compound, space group, case, experiment, functional, remark, result
tetragonal Ni2La2O5, No. 84, -, -, TM, -, cell volume per atom 13.1 Å^3/atom
monoclinic GaAgSe2O8, No. 12, "neutral gallium monovacancy (V_Ga), 48-atom cell", -, r²SCAN+D3(BJ)-ATM, -, calculated width of the largest electronic gap close to E_F 1.973 eV; calculated ε(lowest unoccupied) − ε(highest occupied) 0.000 eV
monoclinic LiTiP2O7 (lithium titanium pyrophosphate), No. 4, "arsenic atom occupying a phosphorus lattice site (As_P) (site 2 of 2), 1 in 8", -, mBEEF, doubtful: it includes the strain energy of another functional's geometry, substitution energy E_sub 3.52 eV
monoclinic ZnInScSe3(100) surface, No. 11, 14.6 Å film, -, sX-LDA, -, calculated bandgap 1.51 eV
tetragonal ThBa2S6, No. 137, -, "volume = 26.68 Å³/atom (100 K, diffraction)", PBEsol, -, cell volume per atom 26.1 Å^3/atom
monoclinic ordered PtSe1.4Te0.6, No. 8, "2D sheet, 1 layer", -, rVV10, doubtful, ionization potential 5.58 eV
rhombohedral TiBaH4(11-20) surface, No. 166, 8.6 Å film, -, PET-OMat-S (machine-learned potential), -, specific surface energy -0.14 J/m2
ZnTe, P6422, "Zr substituting for Zn, 1 in 12", -, vdW-DF, "doubtful: the moment doesn't fit the electron count, so bands are partly filled on this k-mesh", M_tot per cell 1.667 Bohr magnetons; highest spin magnetic moment among all atomic sites 1.261 Bohr magnetons
rhombohedral Cu3RhZr4, No. 166, "gold atom occupying a rhodium lattice site (Au_Rh), 1 in 4", -, r2SCAN, -, lattice parameter a 4.618 Å; c-axis length 22.79 Å; mean distance between the dopant and its 8 nearest neighbours 2.894 Å; change in cell volume per atom 0.912 %
triclinic CaCO3 (calcium carbonate), No. 2, "(001) slab, 6.2 Å film", -, PBEsol, -, conduction band minimum below the vacuum level 1.42 eV
tetragonal Sn4FeMn, No. 97, "chromium atom occupying a manganese lattice site (Cr_Mn), 1 in 4", -, PBEsol+DMFT, -, highest long-lived on-site d-electron moment in the paramagnetic (PM) phase 2.825 Bohr magnetons; highest instantaneous on-site magnetic moment of the d electrons 3.266 Bohr magnetons
cubic niobium stannide, -, "tungsten atom occupying a tin lattice site (W_Sn), 1 in 8", -, r2SCAN, -, "near-Fermi-level density of states (DOS, window half-width ≈ 0.4 eV) 0.981 states/eV per atom"